Computed values

tungsten ditelluride (WTe2) [R3m] was studied in GW (G0W0 from PBE), where its calculated band gap Eg equals 1.14 eV. Measurements on WTe2 (Pmn21) find a band gap of 0.07 eV (nanostructure, 1 layer, micro-focus laser ARPES at 30-40 K).
GaAl5As6 [Pmm2] was studied in PET-OMAD-S (machine-learned potential), where its atomic volume equals 22.9 Å³ per atom.